Simulation summary

Q: What does RPBE give for monoclinic Zr2CN (010) (space group C2/m, no. 12) (thickness t = 6.6 Å)?
A: The calculated E_gap is 0.00 eV.

Task: estimate the PET-OMat-S+D3(BJ) (machine-learned potential) result for monoclinic In3Al3Sb5P (space group Cm, no. 8).
Answer: ΔE_mix vs. R3m InAlSb2 and R3m InAlP2 7.318 meV/atom

Task: estimate the DFT-PBE result for a sheet of CdNiO2.
Answer: net magnetization 0.36 Bohr magnetons per atom

Q: What does DFT (LDA) give for orthorhombic TiTaGe2 (space group Amm2, no. 38)?
A: The average volume per atom is 15.7 A^3/atom.

Experiment gives InS (Pnnm) a volume of 23.29 Å³/atom (diffraction).
Task: estimate the DFT-r2SCAN result for InS (space group I4/mcm).
Answer: average volume per atom 25.6 A^3/atom

Q: What does DFT-PBEsol give for a neutral missing hafnium atom (site 2 of 2) in monoclinic Hf4ZrC5 (space group C2/m, no. 12) (30 atoms per supercell, pure elements as reference)?
A: The energy of formation is 9.66 eV.

Q: What does PET-OMat-S (machine-learned potential) give for trigonal FeCo3Pd2 (space group P3m1, no. 156)?
A: The Hill shear modulus is 59.74 GPa, the Young's modulus E in the Hill approximation is 159.1 GPa, the C11 is 258.2 GPa, the C12 is 124.2 GPa, the C13 is 93.93 GPa and the C33 is 273.7 GPa.

Q: What does DFT-PBEsol give for rhombohedral InGaPSb (11-20) (space group R3m, no. 160) (thickness t = 4.3 Å)?
A: The calculated min. direct gap is 1.636 eV.

Experimentally, bulk Cs2O (R-3m) has a smallest direct gap of 2.2 eV (powder, 4.2 K, optical absorption).
Task: estimate the DFT-HSE06 result for rhombohedral Cs2O (11-20) (space group R-3m, no. 166) (thickness t = 4.3 Å).
Answer: calculated min. direct gap 1.482 eV

Q: What does MACE-MPA-0 (machine-learned potential) give for orthorhombic MgMn2Ir (100) (space group Ama2, no. 40) (thickness t = 9.0 Å) (remark: not the ground state)?
A: The γ_surf is 1.27 J/m².

Task: estimate the DFT-PBE result for the neutral oxygen self-interstitial in orthorhombic Ge3SiO8 (space group Cmmm, no. 65) (cell size N_atoms = 24).
Answer: maximum host-atom displacement 0.685 Å

Q: What does DFT (LDA) give for sulfur replacing tellurium in rhombohedral SnGeSeTe (space group R3m, no. 160) (1/7 substitution) (remark: doubtful: it includes the strain energy of another functional's geometry)?
A: The substitutional energy is -0.38 eV.

Q: What does DFT-PBEsol give for monoclinic Hf2TiVO8 (space group Pm, no. 6)?
A: The length of lattice vector a is 6.206 Å, the lattice constant b is 3.871 Å and the length of lattice vector c is 9.134 Å.

Q: What does HSE06@PBE give for tetragonal In2AlSb3 (100) (space group I-4m2, no. 119) (thickness t = 9.1 Å)?
A: The ionisation energy is 4.90 eV.

Experiment gives CdS (P63mc) an electron affinity of 4.5 eV.
Q: What does PBE0@PBE give for the (110) face of hawleyite (CdS) (thickness t = 8.3 Å)?
A: The E_vac − E_CBM is 3.69 eV.

Task: estimate the DFT-PBEsol result for Sc2AsPO8 (space group I-4m2) (remark: doubtful).
Answer: effective mass of electrons 0.90 m₀

Q: What does HSE06@PBE give for a two-dimensional (2D) nanosheet of monoclinic BiSbTe3 (space group P2_1/m, no. 11) (2L)?
A: The ionisation energy is 4.87 eV.

Task: estimate the DFT-r2SCAN result for trigonal TiCuAl (11-20) (space group P3m1, no. 156) (thickness t = 6.9 Å) (remark: doubtful: it includes the strain energy of another functional's geometry).
Answer: γ_surf 1.51 J/m²

Task: estimate the PET-MAD-S 1.6 (machine-learned potential) result for orthorhombic Be3La2As2P2 (space group Amm2, no. 38).
Answer: Hill shear modulus 27.43 GPa, Young's modulus E in the Hill approximation 72.64 GPa and highest Γ-point phonon frequency of the simulation cell 661.8 cm⁻¹

Q: What does HSE03 give for a two-dimensional (2D) nanosheet of monoclinic CrCl3 (2L)?
A: The net magnetization is 0.75 Bohr magnetons per atom.

As measured, ZrS2 (P-3m1) has an ionisation energy of 6.9 eV (single crystal, (001) face, photoemission threshold).
Q: What does DFT-r2SCAN give for orthorhombic ZrS2 (100) (space group Pca2_1, no. 29) (thickness t = 12.8 Å)?
A: The ionisation energy is 4.43 eV.

Q: What does SevenNet-l3i5 (machine-learned potential) give for tetragonal RhNiAs (space group P4/nmm, no. 129)?
A: The E_f is -0.42 eV per atom.

Q: What does RPBE give for monoclinic Al4SiO8 (001) (space group C2/m, no. 12) (thickness t = 14.8 Å) (remark: doubtful: it includes the strain energy of another functional's geometry)?
A: The γ_surf is 1.38 J/m².

Q: What does DFT-PBEsol give for 4H-Ge (0001) (slab thickness 20.0 Å, H-passivated)?
A: The E_vac − E_CBM is 4.09 eV.

Experiment gives NiGe (Pnma) a volume of 13.40 Å³/atom (diffraction).
Q: What does DFT-PBEsol give for orthorhombic NiGe (space group Pnma)?
A: The average volume per atom is 13.1 A^3/atom.

Q: What does DFT-PBE give for a film, in (110) orientation, of ScAlN2 (parent-cubic {100} orientation, thickness of about 8 Å, with replacement of the outermost scandium by lutetium)?
A: The E_vac − E_CBM is 1.53 eV.

Q: What does WC give for the (100) surface of TiNbO4 (space group I-4m2) (3.9 Å film) (remark: doubtful: it includes the strain energy of another functional's geometry)?
A: The γ_surf is 0.66 J/m².

Measurements on Si3N4 (phase not stated) find a mean surface energy of 1.8 J/m² (powder, clean, not oxidised).
Task: estimate the DFT-PBE result for the (0001) surface of beta-Si3N4 (space group P63/m) (7.3 Å film) (remark: doubtful: it includes the strain energy of another functional's geometry).
Answer: γ_surf 2.68 J/m²

Task: estimate the DFT-PBE result for monoclinic Sc4InN5 (100) (space group C2/m, no. 12) (thickness t = 4.6 Å).
Answer: E_vac − EF 3.63 eV

Task: estimate the DFT-PBEsol result for a neutral carbon interstitial in B2 MgTl (space group Pm-3m, no. 221) (in the thallium-rich limit, using a cell of 32 atoms).
Answer: energy of formation 2.77 eV

Q: What does DFT-PBE give for V substituting for Ge in HfGe2TiO8 (space group Cmmm) (1 in 4)?
A: The calculated max. energy gap near EF is 0.616 eV and the calculated occupied-unoccupied gap is 0.616 eV.

Q: What does DFT-PBEsol give for a neutral As vacancy in AlAs (space group Cmc21) (under -1% of biaxial strain in the (10-10) plane, 32-atom cell)?
A: The mean outward displacement of first-shell atoms from the defect site is -0.323 Å and the maximum host-atom displacement is 0.505 Å.